DFT results

According to EAM (force field), hcp silver (space group P6_3/mmc, hexagonal) (+2% (11-20) biaxial strain) (remark: without LO-TO splitting) has a highest optical phonon frequency at Γ of 153 1/cm.
At the r²SCAN level, trigonal SnGeSi (space group P-3m1, trigonal) (sheared by +1.8% between the [11-20] and [1-100] axes) (remark: without LO-TO splitting) shows a highest optical phonon frequency at Γ of 423 1/cm.
According to PBEsol, rhombohedral HgCd4STe4 (space group R3m, rhombohedral) (lattice parameters set to HgZn4STe4 values) (remark: without LO-TO splitting) has a highest optical phonon frequency at Γ of 311 1/cm.
At the PBEsol level, monoclinic Cs2Ac2SeS3 (space group Pm, monoclinic) (+1.6% [100] uniaxial strain) (remark: without LO-TO splitting) shows a highest optical phonon frequency at Γ of 227 1/cm.
According to r2SCAN+D3(BJ)-ATM, monoclinic Ga3SnCN3 (space group Pm, monoclinic) (remark: without LO-TO splitting) has a highest optical phonon frequency at Γ of 751 1/cm.
According to HSE06, tetragonal Ti2ZnGa (space group I4/mmm, tetragonal) (remark: without LO-TO splitting) has a highest optical phonon frequency at Γ of 273 1/cm.
According to r2SCAN+D3(BJ), triclinic BeZnI3Br (space group P1, triclinic) (remark: without LO-TO splitting) has a highest optical phonon frequency at Γ of 462 1/cm.
At the PBEsol level, tetragonal GeSi6C7 (space group I-4m2, tetragonal) (remark: without LO-TO splitting) shows a highest optical phonon frequency at Γ of 930 1/cm.
According to rVV10, orthorhombic WMoSSe3 (space group Pmn2_1, orthorhombic) (remark: without LO-TO splitting) has a highest optical phonon frequency at Γ of 378 1/cm.
At the HISS level, tetragonal Al3N2P (space group I-4m2, tetragonal) (remark: without LO-TO splitting) shows a highest optical phonon frequency at Γ of 709 1/cm.
At the r²SCAN level, trigonal Cu2Ga3 (space group P-3m1, trigonal) (lattice parameters set to Cu2Al3 values) (remark: without LO-TO splitting) shows a highest optical phonon frequency at Γ of 237 1/cm.
According to PBEsol, trigonal MnRu3Ga2 (space group P-3m1, trigonal) (lattice parameters set to MnNi3Ga2 values) (remark: without LO-TO splitting) has a highest optical phonon frequency at Γ of 321 1/cm.
According to HSE06, rhombohedral Cd4SSe3 (space group R3m, rhombohedral) (+1% (0001) biaxial strain) (remark: without LO-TO splitting) has a highest optical phonon frequency at Γ of 272 1/cm.
In experiments on Ga (Cmce), the highest zone-centre phonon is 246 cm⁻¹ (Raman scattering). At the PBEsol level, hcp gallium (remark: without LO-TO splitting) shows a highest optical phonon frequency at Γ of 146 1/cm.
According to PBEsol, monoclinic In2AlBi3 (space group Cm, monoclinic) (remark: without LO-TO splitting) has a highest optical phonon frequency at Γ of 184 1/cm.
At the PBEsol level, MgGa2PbN4 (space group Pmm2) (remark: without LO-TO splitting) shows a highest optical phonon frequency at Γ of 649 1/cm.
At the rVV10 level, orthorhombic YTeI (space group Pmmn, orthorhombic) (remark: without LO-TO splitting) shows a highest optical phonon frequency at Γ of 176 1/cm.
According to PET-OMAD-S (machine-learned potential), hexagonal Nb2MoAlC2 (space group P6_3mc, hexagonal) (remark: without LO-TO splitting) has a highest optical phonon frequency at Γ of 638 1/cm.
According to PET-OMat-S (machine-learned potential), La3YBi4 (space group Cmmm) (+2.25% shear strain between [100] and [001]) (remark: without LO-TO splitting) has a highest optical phonon frequency at Γ of 140 1/cm.
At the PET-OMat-S (machine-learned potential) level, half-Heusler TiPtGe (space group F-43m, cubic) (+1% [001] uniaxial strain) (remark: without LO-TO splitting) shows a highest optical phonon frequency at Γ of 234 1/cm.
At the r²SCAN level, chalcopyrite zinc tin arsenide (space group I-42d, tetragonal) (remark: without LO-TO splitting) shows a highest optical phonon frequency at Γ of 236 1/cm.
At the PET-OMat-S (machine-learned potential) level, monoclinic CrW2CN2 (space group C2, monoclinic) (5 GPa) (remark: without LO-TO splitting) shows a highest optical phonon frequency at Γ of 726 1/cm.
According to r²SCAN, monoclinic SnGe5S2Te4 (space group Cm, monoclinic) (-2% [100] uniaxial strain) (remark: doubtful: the cells may differ in a second way, such as a distortion that only some of them made, so their differences needn't come from the stated change; without LO-TO splitting) has a highest optical phonon frequency at Γ of 269 1/cm.
According to r²SCAN, orthorhombic LaLu3Se4F4 (space group Imm2, orthorhombic) (remark: without LO-TO splitting) has a highest optical phonon frequency at Γ of 381 1/cm.